formula, symmetry, system, method, bulk modulus B0 [GPa], lab value
Fe4Ir, I4/mmm, -, r2SCAN, 204, -
VO2(M), -, ISPIN = 1, r2SCAN, 213, "VO2 (monoclinic M1, P21/c): bulk modulus = 194 GPa (single crystal, 300 K, single-crystal XRD equation of state)"
Ca3Ni5, No. 194, -, r2SCAN, 83, -
CsHgTeO3, No. 166, -, r2SCAN, 33, -
Ba2Mn2P3H, No. 63, -, r2SCAN, 48, -
MnO, P63/mmc, -, r2SCAN+U, 160, "MnO (manganosite, periclase group, Fm-3m): bulk modulus = 142 GPa (adiabatic, from compression data, Birch-Murnaghan fit)"
PtGe2, No. 225, ISPIN = 1, r2SCAN, 130, -
LiCr5Si8O24, No. 2, -, r2SCAN+U+rVV10, 56, -